GGA-PBEsol gives gamma-HMnO$_2$ (at p = 16 GPa) an atomic volume of 7 A^3/atom. In the lab, HMnO2 (P21/c) at ambient pressure shows a volume of 8.45 Å³/atom (diffraction). r²SCAN predicts that PtPdSi2 (Pmn21) (-4.5% uniaxial strain along [100]) has an atomic volume of 15 A^3/atom. SevenNet-0 (machine-learned potential) predicts that HgPdO$_2$ (Pmna) (remark: without LO-TO splitting) has a highest Γ-point phonon frequency of 518 cm-1. PET-OMat-S (machine-learned potential) gives PdS (P4$_2$/mmc) an atomic volume of 19 A^3/atom. Measurements on PdS (P42/m) find a volume of 17.07 Å³/atom (diffraction). MS2 gives α-Ta$_2$C (ε$_{biax}$ = +1% in the (0001) plane) a DOS near E$_F$ (about ±0.2 eV) of 0.234 states/eV per atom, an energy relative to the unstrained structure of 4.677 meV per atom and a ⟨σ$_∥$⟩ (tension positive) of 5.628 GPa. GGA-PBEsol predicts that Mg$_2$ZnS$_3$ (P$\bar{3}$m1) has a static relative permittivity of 23. GGA-PBEsol predicts that a sheet of VSe$_2$ has an E$_{vac}$ − E$_F$ of 5.0 eV. PBE+U predicts that ErMn$_3$Ni$_4$O$_{12}$ (Im$\bar{3}$) has an atomic volume of 10 A^3/atom.